{"compound": "BeAl6O10", "space_group": "P21/c", "method": "HSEsol", "calculated min. direct gap [eV]": 7.54}
{"compound": "hexagonal lanthanum sesquioxide", "space_group": "P-3m1, trigonal", "method": "HSEsol", "calculated min. direct gap [eV]": 5.29, "measured": "La2O3 (C-form, Ia-3): optical gap = 5.6 eV (film, onset of strong absorption, UV absorption edge)"}
{"compound": "α-anhydrous sodium tetraborate", "method": "RPBE", "calculated min. direct gap [eV]": 4.71}
{"compound": "zinc-blende beryllium monosulfide", "space_group": "F-43m, cubic", "system": "at the r2SCAN geometry", "method": "HISS", "calculated min. direct gap [eV]": 7.47}
{"compound": "alpha-trilithium nitride", "system": "at the r2SCAN geometry", "method": "HISS", "calculated min. direct gap [eV]": 2.81}
{"compound": "Na2Te", "space_group": "Fm-3m", "method": "rev-vdW-DF2", "calculated min. direct gap [eV]": 2.00}
{"compound": "In2Zn3S6", "space_group": "P3m1, trigonal", "method": "PBE0", "calculated min. direct gap [eV]": 1.39, "measured": "band gap = 2.8 eV (optical absorption)"}
{"compound": "senarmontite (antimony sesquioxide)", "method": "HSE06, corrected for spin-orbit coupling", "calculated min. direct gap [eV]": 4.59, "measured": "Sb2O3 (Pccn): band gap = 3.32 eV (powder, UV-Vis diffuse reflectance)"}
{"compound": "CuFeS2", "space_group": "I-42d", "system": "on the r2SCAN structure", "method": "HSE06", "calculated min. direct gap [eV]": 1.71, "measured": "CuFeS2 (I-42d): smallest direct gap = 0.76 eV (film, spectroscopic ellipsometry)"}
{"compound": "tetragonal lead(II) titanate", "system": "at the r2SCAN geometry", "method": "CAM-B3LYP", "calculated min. direct gap [eV]": 6.87}
{"compound": "BiVO2(SeO3)2", "space_group": "P21/c", "method": "BLYP", "remark": "it relaxed far from the starting structure", "calculated min. direct gap [eV]": 2.76}
{"compound": "Pb3BiP3O12", "space_group": "Cc, monoclinic", "system": "at the r2SCAN geometry", "method": "G₀W₀@HSE06", "calculated min. direct gap [eV]": 6.43}
{"compound": "K4Ge(P2S6)2", "space_group": "C2/c", "method": "PBE0", "calculated min. direct gap [eV]": 4.15}
{"compound": "monoclinic thallium gallium selenide", "method": "BLYP", "remark": "it relaxed far from the starting structure", "calculated min. direct gap [eV]": 1.43}
{"compound": "K2ZnSn2Se6", "space_group": "P4/ncc", "method": "PBE", "calculated min. direct gap [eV]": 1.59}
{"compound": "Nb2Tl4S11", "space_group": "P-1, triclinic", "system": "geometry from r2SCAN plus rVV10 nonlocal correlation", "method": "an optimally tuned hybrid with spin-orbit coupling", "calculated min. direct gap [eV]": 2.03}
{"compound": "Tl3AsS4", "space_group": "Pnma, orthorhombic", "system": "geometry from r2SCAN plus rVV10 nonlocal correlation", "method": "G₀W₀@PBE", "calculated min. direct gap [eV]": 2.41, "measured": "band gap = 1.8 eV"}
{"compound": "MnSO4", "space_group": "Cmcm", "method": "AM05", "calculated min. direct gap [eV]": 2.30}
{"compound": "bixbyite dysprosium sesquioxide", "system": "at the r2SCAN geometry", "method": "DD-r²SCANH", "remark": "4f levels left out", "calculated min. direct gap [eV]": 6.64, "measured": "band gap = 4.8 eV"}
{"compound": "cubic caesium calcium chloride", "method": "HSE06+D3", "calculated min. direct gap [eV]": 7.09}
{"compound": "stannite copper cadmium tin selenide", "space_group": "I-42m, tetragonal", "method": "HSE06", "calculated min. direct gap [eV]": 0.69, "measured": "band gap = 0.96 eV (tetragonal)"}
{"compound": "γ-trigermanium tetranitride", "space_group": "Fd-3m, cubic", "system": "at the r2SCAN geometry", "method": "LC-ωPBE", "calculated min. direct gap [eV]": 8.60}
{"compound": "thorium oxide sulfide (ThOS)", "space_group": "P4/nmm, tetragonal", "method": "revTPSS", "calculated min. direct gap [eV]": 1.07, "measured": "band gap = 2.22 eV (single crystal, single-crystal optical absorption)"}
{"compound": "Sn2P2Se6", "space_group": "P21/c", "system": "on the r2SCAN+rVV10 structure", "method": "G₀W₀@r²SCAN", "calculated min. direct gap [eV]": 2.13, "measured": "band gap = 1.73 eV (single crystal)"}